Simulation summary

With r2SCANh+SOC, we obtain for In4GaP3Sb2 (R3m) (+0.8% biaxial strain in the (11-20) plane) a volume of 28.3 Å³/atom. Calculations on BaMgCu2 (C2/m) with DFT (LDA) yield a volume of 22.7 Å³/atom. Calculations on PbIn4Ge3Te4 (Cm, monoclinic) with rVV10 yield a volume of 34.5 Å³/atom. Calculations on InSiP (R3m, rhombohedral) with DFT (r2SCAN) yield a volume of 23.7 Å³/atom. Calculations on CoCu (Pm-3m) with DFT (r2SCAN) yield a volume of 11.1 Å³/atom. Calculations on Al6N4PAs (P3m1, trigonal) with DFT (r2SCAN) yield a volume of 13.5 Å³/atom. Calculations on the Zr-Ag compound ZrAg5 (P4/mmm, tetragonal) with vdW-DF2 yield a volume of 20.6 Å³/atom. Calculations on Sn2Mg2P3As (C2, monoclinic) (+1.5% biaxial strain in the (001) plane) with PBEsol+D3(BJ) yield a volume of 25.1 Å³/atom. When TiS2 (C2/m) is measured, the volume is 39.12 Å³/atom (diffraction). With DFT (PBEsol), we obtain for titanium disulfide (I4/m, tetragonal) a volume of 21.6 Å³/atom. Calculations on the Sr-Ru-Rh compound Sr8RuRh3 (Pm-3m, cubic) with DFT (PBEsol) yield a volume of 30.8 Å³/atom. Measurements on unstrained TeO2 (P41212) find a volume of 14.66 Å³/atom (diffraction). With PET-MAD-S 1.6 (machine-learned potential), we obtain for tellurium dioxide (Fdd2, orthorhombic) (-1% uniaxial strain along [010]) a volume of 15.8 Å³/atom. Calculations on TaNbAsP (Pc) with r2SCAN+SOC yield a volume of 16.6 Å³/atom.